GGA-PBEsol run on ordered Na0.5Li0.5CuSe (P4mm, tetragonal) finished: unit-cell parameter a = 3.924 Å, c-axis length = 6.749 Å
r²SCAN run on Cs2PbSnBr6 (Fm-3m) finished: unit-cell parameter a = 11.76 Å, density = 4.370 g/cm^3, ⟨d_NN⟩ = 3.167 Å, avg. distance from Br to its 2 NNs = 2.941 Å
GGA-PBE run on ordered Ba0.5Sr0.5ZrO3 (I-42m, tetragonal), N_O defect (site 1 of 2), 16.7% N substitution finished: unit-cell parameter a = 5.887 Å, c-axis length = 8.645 Å, ⟨d⟩ from the doped site to its 2 NNs = 2.190 Å, change in cell volume per atom = 1.883 %
GGA-PBEsol run on C5Si4Ta (P3m1, trigonal), As_C defect (site 5 of 5), 1 out of 20 finished: unit-cell parameter a = 3.161 Å, c-axis length = 13.26 Å, ⟨d⟩ from the doped site to its 4 NNs = 2.233 Å, change in cell volume per atom = 3.276 %
r²SCAN run on GeSiO4 (C2221), P substituting for O (site 1 of 2), 1 in 16 finished: unit-cell parameter a = 7.222 Å, lattice parameter b = 7.234 Å, c-axis length = 7.080 Å, ⟨d⟩ from the doped site to its 2 NNs = 2.240 Å, change in cell volume per atom = 7.404 %
r²SCAN run on RuPtAl2 (Fm-3m), Ga substituting for Al, 6.25% Ga finished: unit-cell parameter a = 6.011 Å, ⟨d⟩ from the doped site to its 8 NNs = 2.610 Å, change in cell volume per atom = 0.211 %
GGA-PBEsol run on lithium orthogermanate (Li4GeO4) (Cmcm, orthorhombic) finished: unit-cell parameter a = 7.782 Å, lattice parameter b = 7.327 Å, c-axis length = 6.045 Å [experiment: a = 7.76, b = 7.36, c = 6.05 Å (diffraction, on the paper's own axes)]
LDA run on ordered Si0.5Ge0.5 (Pmm2, orthorhombic), As_Ge defect (site 3 of 4), 1 out of 12 finished: unit-cell parameter a = 3.903 Å, lattice parameter b = 11.72 Å, c-axis length = 5.464 Å, ⟨d⟩ from the doped site to its 4 NNs = 2.447 Å, change in cell volume per atom = 0.179 %
GGA-PBE run on SnGe5Si2 (Cm), In substituting for Ge (site 2 of 3), 10% In finished: unit-cell parameter a = 8.222 Å, lattice parameter b = 8.297 Å, c-axis length = 7.131 Å, ⟨d⟩ from the doped site to its 4 NNs = 2.653 Å, change in cell volume per atom = 2.767 %
PBE+D3(BJ) run on ordered MoS0.5Se0.5Te (P3m1, trigonal), Sb_Te defect (site 2 of 2), 25% Sb substitution finished: unit-cell parameter a = 3.304 Å, c-axis length = 13.25 Å, ⟨d⟩ from the doped site to its 3 NNs = 2.843 Å, change in cell volume per atom = -0.968 %
GGA-PBEsol run on ordered Sc0.4In0.2Al0.4N (R-3m, rhombohedral), Mg_Sc defect, 25% Mg substitution finished: unit-cell parameter a = 3.080 Å, c-axis length = 37.49 Å, ⟨d⟩ from the doped site to its 6 NNs = 2.221 Å, change in cell volume per atom = -0.751 %
GGA-PBE run on platinum (Pt) (Fm-3m, cubic) finished: unit-cell parameter a = 3.968 Å, density = 20.75 g/cm^3, ⟨d_NN⟩ = 2.805 Å, smallest interatomic separation = 2.805 Å [experiment: a = 3.92 Å (cubic), density 21.5 g/cm³ (native platinum)]
GGA-PBEsol run on CoPd2Ni (Pmmm) finished: unit-cell parameter a = 2.649 Å, lattice parameter b = 3.608 Å, c-axis length = 5.302 Å, density = 10.83 g/cm^3, ⟨d_NN⟩ = 2.600 Å, smallest interatomic separation = 2.599 Å
GGA-PBEsol run on CuPt-ordered In0.5Ga0.5Sb, Zn_Ga defect, 1 out of 7 finished: unit-cell parameter a = 4.441 Å, c-axis length = 21.97 Å, ⟨d⟩ from the doped site to its 4 NNs = 2.639 Å, change in cell volume per atom = -1.166 %
GGA-PBE run on molybdenum (Mo) (Im-3m, cubic), W_Mo defect, 1 out of 32 finished: unit-cell parameter a = 3.160 Å, ⟨d⟩ from the doped site to its 8 NNs = 2.740 Å, change in cell volume per atom = 0.074 %
GGA-PBE run on B2 AuMg (Pm-3m, cubic) finished: unit-cell parameter a = 3.302 Å [experiment: a = 3.27 Å (cP2)]
GGA-PBE run on Cd2O7Zn5 (R3m, rhombohedral) finished: unit-cell parameter a = 3.343 Å, c-axis length = 58.55 Å
GGA-PBEsol run on Co2PtAl (Pmmm) finished: unit-cell parameter a = 2.655 Å, lattice parameter b = 3.596 Å, c-axis length = 5.131 Å, density = 11.52 g/cm^3, ⟨d_NN⟩ = 2.506 Å, smallest interatomic separation = 2.454 Å
GGA-PBE run on ordered GeS1.5Se0.5, Cl_S defect (site 2 of 3) in a sheet, 1 out of 18 finished: unit-cell parameter a = 3.512 Å, lattice parameter b = 6.040 Å, distance between the outermost atomic planes = 3.110 Å, ⟨d⟩ from the doped site to its 3 NNs = 2.708 Å, relative change in area per atom = 0.682 %
GGA-PBE run on niobium indium carbide MAX phase finished: unit-cell parameter a = 3.190 Å, c-axis length = 14.49 Å [experiment: a = 3.172, c = 14.37 Å (powder)]
r²SCAN run on ScZr (P3m1, trigonal) finished: unit-cell parameter a = 3.283 Å, c-axis length = 25.80 Å
r2SCAN+rVV10 run on ordered MoS0.25Se0.75Te (P3m1, trigonal), Sb_Te defect (site 4 of 4), 1 out of 12 finished: unit-cell parameter a = 3.408 Å, c-axis length = 26.84 Å, ⟨d⟩ from the doped site to its 3 NNs = 2.757 Å, change in cell volume per atom = -0.542 %
GGA-PBEsol run on Ga3Hf3Ti2 (P63/mcm, hexagonal) finished: unit-cell parameter a = 7.784 Å, c-axis length = 5.388 Å
GGA-PBEsol run on Al2CaSi2 (P-3m1, trigonal) finished: unit-cell parameter a = 4.131 Å, c-axis length = 6.983 Å [experiment: a = 4.13, c = 7.145 Å (diffraction)]
GGA-PBEsol run on BiFe2LaO6 (R3, rhombohedral), Ti_Fe defect (site 2 of 2), 25% Ti substitution finished: unit-cell parameter a = 5.510 Å, c-axis length = 13.41 Å, ⟨d⟩ from the doped site to its 6 NNs = 1.957 Å, change in cell volume per atom = 3.843 %
GGA-PBEsol run on ordered In0.5Ga0.5P (R3m, rhombohedral) finished: unit-cell parameter a = 3.996 Å, c-axis length = 39.34 Å
GGA-PBEsol run on MoN2Ta (P3m1, trigonal), Nb_Mo defect (site 2 of 2), 1 out of 8 finished: unit-cell parameter a = 2.878 Å, c-axis length = 11.47 Å, ⟨d⟩ from the doped site to its 6 NNs = 2.213 Å, change in cell volume per atom = 0.465 %
GGA-PBEsol run on nickel diselenide (NiSe2) (Pa-3, cubic), S_Se defect, 1 out of 16 finished: unit-cell parameter a = 5.812 Å, ⟨d⟩ from the doped site to its 4 NNs = 2.356 Å, change in cell volume per atom = -0.998 %
PBE+D3(BJ) run on ordered GaSe0.5S0.5 (P-6m2, hexagonal), Sb_Se defect, 1 out of 8 finished: unit-cell parameter a = 3.702 Å, c-axis length = 15.69 Å, ⟨d⟩ from the doped site to its 3 NNs = 2.644 Å, change in cell volume per atom = 0.648 %
GGA-PBE run on palladium ditelluride (PdTe2) (Pa-3, cubic), Br_Te defect, 3.12% Br substitution finished: unit-cell parameter a = 6.707 Å, ⟨d⟩ from the doped site to its 4 NNs = 3.018 Å, change in cell volume per atom = 0.789 %
r²SCAN run on C54 TiGe2 (Fddd), Hf substituting for Ti, 25% Hf finished: unit-cell parameter a = 5.078 Å, lattice parameter b = 8.692 Å, c-axis length = 8.846 Å, ⟨d⟩ from the doped site to its 10 NNs = 2.839 Å, change in cell volume per atom = 2.754 %
GGA-PBE run on B20 manganese silicide finished: unit-cell parameter a = 4.517 Å, density = 5.982 g/cm^3, ⟨d_NN⟩ = 2.279 Å, smallest interatomic separation = 2.279 Å [experiment: a = 4.558 Å (cubic B20, X-ray diffraction), density 5.98 g/cm³ (cubic)]